Computed values

A two-dimensional crystal of Bi2PbS4 (R-3m) (1L nanosheet) was studied in DFT (LDA), where its E_vac − E_CBM equals 5.5 eV. Within DFT-HSE06, Hf substituting for Zr in Zr2IrNi3Si4 (P-4m2) (1 in 8) is found to have a mean density of states in a window of roughly ±0.4 eV centred on E_F of 0.270 states/eV per atom. Experiment gives undoped SnZnO3 (R-3) an optical gap of 3.7 eV (at an unstated temperature, by optical absorption). Within DFT-HSE06, a Ca(Zn) center in ilmenite-type SnZnO3 (sublattice concentration 1/8) is found to have a theoretical largest spacing between adjacent energy levels near the Fermi level of 3.542 eV and a theoretical E_gap (HOMO-LUMO) of 3.542 eV. Within r2SCAN+D3(BJ), a sheet of GdSI (Pmmn) (2 layers) is found to have an E_vac − E_CBM of 4.3 eV. Within OFR2, Ag2Au2La (I4/mmm) (remark: doubtful: it includes the strain energy of another functional's geometry) is found to have a formation energy from the elements of -0.5 eV per atom. In substituting for Ga (9-fold site) in MnGa5 (I4/mcm) (1 in 20) was studied in DFT (LDA), where its mean density of states in a window of roughly ±0.4 eV centred on E_F equals 0.642 states/eV per atom, its spin polarization P close to the Fermi level equals -29.14 %, its M_tot per cell equals 7.353 μ_B and its maximum site-projected spin moment equals 1.791 μ_B. Within DFT-HSE06, the (11-20) surface of CoPt3 (R-3m) (8.2 Å film) is found to have a theoretical band gap of 0.0 eV. In experiments on bulk HgBr2 (Cmc21), the band gap is 3.6 eV (diffuse reflectance). Within HSE06+D3, a two-dimensional crystal of HgBr2 (P-3m1) (4 ML) is found to have a theoretical smallest direct gap of 2.789 eV. Experiment gives SnO2 (P42/mnm) a volume of 11.92 Å³/atom (diffraction). Within DFT-r2SCAN, SnO2 (P6322) is found to have an atomic volume of 24 Å3/atom. Within DFT-HSE06, the (11-20) surface of AlCu2PtSc4 (R-3m) (film 9.2 angstroms in thickness) (remark: doubtful: it includes the strain energy of another functional's geometry) is found to have a surface formation energy of 1.3 J m⁻². A Re(Ti) center in L12 Co3Ti (Pm-3m) (sublattice concentration 1/8) was studied in DFT-PBEsol, where its mean density of states in a window of roughly ±0.4 eV centred on E_F equals 1.280 states/eV per atom, its M_tot per cell equals 0.000 μ_B and its maximum site-projected spin moment equals 0.000 μ_B. Within DFT-HSE06, a Mo(Cr) center in Cr2BaK2O8 (R-3m) (sublattice concentration 1/4) is found to have a theoretical largest spacing between adjacent energy levels near the Fermi level of 4.532 eV and a theoretical E_gap (HOMO-LUMO) of 4.532 eV. A Sn(Si) center in Al13Cr4Si4 (I-4m2) (sublattice concentration 1/8) was studied in MACE-MPA-0 (machine-learned potential), where its substitution energy equals 1.2 eV. Within OFR2, a Ge(Sn) center in SnHf2 (I4/mcm) (sublattice concentration 1/8) is found to have a mean density of states in a window of roughly ±0.4 eV centred on E_F of 0.435 states/eV per atom. A V(Ti)^{0} center (next to 12 Ti) in AlTi7 (Fm-3m) (32-atom supercell) was studied in DFT-r2SCAN, where its average outward breathing displacement of the defect's nearest neighbours equals 0.046 Å and its maximum host-atom displacement equals 0.046 Å. The (100) surface of SrB2C2 (P4/mbm) (film 8.1 angstroms in thickness) was studied in DFT-r2SCAN, where its IP equals 4.2 eV. The (100) surface of Zn8Ir (I4/mmm) (film 12.2 angstroms in thickness) was studied in DFT-r2SCAN, where its surface formation energy equals 1.0 J m⁻². Within DFT-r2SCAN, a Te(I) center (site 2 of 2) in AgCs4I3 (Cmmm) (sublattice concentration 1/12) is found to have a substitution energy of 2.5 eV. BiRa2Sb3O12 (C2) was studied in DFT-PBEsol, where its atomic volume equals 17 Å3/atom. Within DFT-r2SCAN, GaCdZnAgTe4 (Pm) is found to have a G_Hill of 15.87 GPa, a modulus of elasticity (Hill average) of 42.35 GPa, a highest phonon frequency at q = 0 for the cell used in the calculation of 215.8 cm-1, a ΔE_mix vs. Pm AgCd2GaTe4 and Pm AgZn2GaTe4 of -2.293 meV atom⁻¹, a Poisson's ratio (Voigt–Reuss–Hill average) of 0.335 and an isotropic aggregate V_P of 3.337 km s⁻¹. A V(Mg)^{0} center (6-fold site) in ordered MgGa0.5Al1.5O4 (R3m) (56-atom supercell) was studied in DFT-r2SCAN, where its average outward breathing displacement of the defect's nearest neighbours equals 0.047 Å and its maximum host-atom displacement equals 0.069 Å. Within vdW-DF-cx, AlAgLa4 (P4/mmm) is found to have a mean density of states in a window of roughly ±0.2 eV centred on E_F of 1.172 states/eV per atom. CdPbAsSb (I212121) was studied in TM, where its mean density of states in a window of roughly ±0.4 eV centred on E_F equals 0.180 states/eV per atom. Within SOGGA, a slab cut parallel to the (110) plane of AlPt2Co3 (~8 Å thick ({110} of the parent tetragonal lattice), outermost Al replaced by Cu) is found to have a theoretical band gap of 0.0 eV.